DFT results

With r2SCAN meta-GGA, we obtain for CdAsO2Cl [P21/m] (at the lattice parameters of CdSbO2Cl) a ⟨dNN⟩ of 2.080 Å and an average nearest-neighbor distance at the 4-coordinate As site of 1.958 Å.
Experiment gives VRh (P4/mmm) a = 2.749, c = 3.595 Å (diffraction). With DFT (PBEsol), we obtain for L10 VRh a density of 9.685 g/cm³, a ⟨dNN⟩ of 2.630 Å, a lattice parameter along the a axis of 2.700 Å, a cell length c of 3.617 Å and an average nearest-neighbor distance at the 12-coordinate Rh site of 2.654 Å.
Calculations on CoNi2Cu [P4/mmm] with PET-OMat-S (machine-learned potential) yield a volume per atom of 11.0 Å³ per atom.
With rVV10, we obtain for ZrVI6 [P-31m] (at 2 GPa) (remark: not the ground state) a volume per atom of 33.9 Å³ per atom.
With MACE-MPA-0 (machine-learned potential), we obtain for MgBiO3 [R-3] (under biaxial strain of +2% in the (10-10) plane) a volume per atom of 14.3 Å³ per atom.
With DFT (PBEsol), we obtain for Ba2AlBiO6 [Fm-3m] a longitudinal sound speed in the polycrystalline material of 5.897 km/s, a polycrystalline transverse sound velocity of 3.471 km/s and a θD from the mean sound velocity of 483.1 K.
With DFT-LDA, we obtain for Hf4RhZn [P4/mmm] a calculated band gap Eg of 0.00 eV.
With r2SCAN+D3(BJ), we obtain for Li2Ba2ZrS5 [C2/m] a lowest zone-center optical phonon frequency (negative if imaginary) of 48.63 cm-1, an ε∞ (isotropic average) of 5.452 and a directionally averaged long-wavelength refractive index of 2.335.
Calculations on Cs2MoCl4Br2 [I4/mmm] with DFT (PBEsol) yield a ΔEf of -1.46 eV per atom.
With r2SCAN meta-GGA, we obtain for Be4ZnSe5 [I-4m2] a calculated minimum direct band gap of 3.081 eV.
With DFT (PBEsol), we obtain for wurtzite-derived Mg2SbN3 (remark: without LO-TO splitting) a highest Γ-point phonon frequency of 731 cm-1.
Calculations on CsNa2SbSeS3 [Cm] with r2SCAN meta-GGA (remark: without LO-TO splitting) yield a highest Γ-point phonon frequency of 373 cm-1.
With r2SCAN meta-GGA, we obtain for In5Al2Sb7 [R3m] an electron band mass of 0.03 m_0.
Calculations on ScSeH [P-6m2] with HSE06 hybrid DFT yield an elastic stiffness c13 of 41.11 GPa, an elastic stiffness c33 of 219.2 GPa, an elastic stiffness c44 of 78.79 GPa, an isotropic Poisson ratio (VRH) of 0.192, a longitudinal sound speed in the polycrystalline material of 6.386 km/s and a polycrystalline transverse sound velocity of 3.945 km/s.
With DFT-LDA, we obtain for SrAuSn2Si [I4mm] a N(E) within ~0.2 eV of EF of 0.262 states/eV per atom.
Calculations on Ca3Fe2PbO9 [P-3m1] (on the lattice of Ba3Fe2PbO9) with HSE06 hybrid DFT yield a N(E) within ~0.4 eV of EF of 0.078 states/eV per atom, an electron spin polarization in an energy window around EF of 92.14 % and a maximum site-projected spin moment of 3.683 μB.
Calculations on W3VSi2C6 [P3m1] (under an applied pressure of 10 GPa) with DFT (PBEsol) yield a volume per atom of 11.2 Å³ per atom.
Calculations on Al2ZrO5 [Cmcm] (-0.5% biaxial strain in the (001) plane) with GW (G0W0@r2SCAN) yield a calculated minimum direct band gap of 7.378 eV.
Experiment gives BaAl2O4 (P6322) a volume of 14.88 Å³/atom (diffraction). With MACE-MPA-0 (machine-learned potential), we obtain for barium monoaluminate (BaAl2O4) [Ama2] a volume per atom of 15.5 Å³ per atom.
With r2SCAN+D3(BJ)-ATM, we obtain for YScIn2N4 [C2/m] a static εr of 44.3.
Calculations on Cs3Nb2BiO9 [P-3m1] with HSE06 hybrid DFT yield a calculated minimum direct band gap of 1.728 eV.
With HSE06 hybrid DFT, we obtain for Pt9Al2Sn [P-3m1] (remark: without LO-TO splitting) a highest Γ-point phonon frequency of 232 cm-1.
With HSE06 hybrid DFT, we obtain for L12 CrNi3 [Pm-3m] (+2% axial strain in the [001] direction) a N(E) within ~0.2 eV of EF of 0.599 states/eV per atom, an electron spin polarization in an energy window around EF of 4.92 % and a maximum site-projected spin moment of 3.247 μB.
With r2SCAN meta-GGA, we obtain for Ba2WO5 [C2/c] an electron band mass of 0.85 m_0.
As measured, Se (trigonal) has a band gap of 1.8 eV (300 K, direct). With HSE06+D3, we obtain for elemental selenium (Se) [P3221] a calculated band gap Eg of 2.29 eV.
With DFT (PBEsol), we obtain for TaAuAl [P4/nmm] an elastic stiffness c33 of 238.4 GPa, an elastic stiffness c44 of 54.20 GPa, a direction-averaged ωp of 4.598 eV, a ħω_p,ab of 5.175 eV, a c-axis unscreened plasma energy of 3.142 eV and an orientation-averaged ρλ product of 13.09 10⁻¹⁶ Ω m².
With DFT (PBEsol), we obtain for PbSi5C6 [P-4m2] a volume per atom of 11.4 Å³ per atom.
Calculations on Ta5TiCN5 [P3m1] with rev-vdW-DF2 yield a N(E) within ~0.4 eV of EF of 0.423 states/eV per atom.
Calculations on CdBeSSe [Pmn21] with DFT-LDA yield a mh* (harmonic average over directions) of 0.424 m_0.
Experiment gives BeTe (zinc blende, F-43m) a smallest direct gap of 4.1 eV (300 K, optical reflection). Calculations on beryllium telluride (BeTe) [P-3m1] with rev-vdW-DF2 yield a calculated minimum direct band gap of 2.600 eV.
Calculations on ScLiS2 [P3m1] with RPA@r2SCAN yield a ΔEf of -2.06 eV per atom.
With MACE-MPA-0 (machine-learned potential), we obtain for SrNiSi2 [R-3m] a volume per atom of 19.1 Å³ per atom.